Computed values

Calculations on ordered In1.5Al0.5O3 (space group Ia-3) with r²SCAN yield a formation energy per atom of -2.2 eV per atom.
With r²SCAN, we obtain for InSb3O6(PO4)2 (space group R-3m) an electronic part of the relative permittivity at the r²SCAN level of 3.14.
With r²SCAN+U, we obtain for the (010) surface plane of Mg10Ni3O16 (space group C2/m) (no spin) a surface energy γ of 1.3 J/m^2.
With r²SCAN+rVV10, we obtain for SnHPO3 (space group Cc) a V/N of 14 Å³ per atom. Measurements on SnHPO3 (Cc) find a volume of 14.62 Å³/atom (295 K, diffraction).
With r²SCAN, we obtain for Be4TiN4 (space group P2/c) a K0 of 219 GPa.
With r²SCAN+rVV10, we obtain for TiSi6(BH4)4F24 (space group I222) a calculated bandgap of 3.6 eV.
Calculations on a neutral v_Cd center in Cd2I3 (space group P-3m1) (Cd-rich) with r²SCAN+rVV10 yield an E_f of 0.8 eV.
With r²SCAN, we obtain for Pd4Bi (space group R-3m) a G of 45 GPa and a Young's modulus of 122 GPa.
With r²SCAN, we obtain for Hf5Hg3N3 (space group P3m1) a V/N of 16 Å³ per atom.
With r²SCAN, we obtain for LiCuAl2S4 (space group I-4) an energy separation to the next conduction band at the CBM of 0.32 eV, a minimum splitting between the top two valence bands near the VBM of 0.00 eV, a lowest hole effective mass in any crystal direction of 5.01 mₑ, a hole effective mass in the heaviest direction of 8.91 mₑ, an energy separation between the VBM and the opposite-spin valence band edge of 0.00 eV and a splitting between the top two valence bands at the VBM of 0.08 eV.
With GGA-PBEsol, we obtain for Zr7NbNi8BAs7 (space group Pm) a K0 of 183 GPa.
With r²SCAN, we obtain for BaCaPd4Si4 (space group P4/mmm) a V/N of 19 Å³ per atom.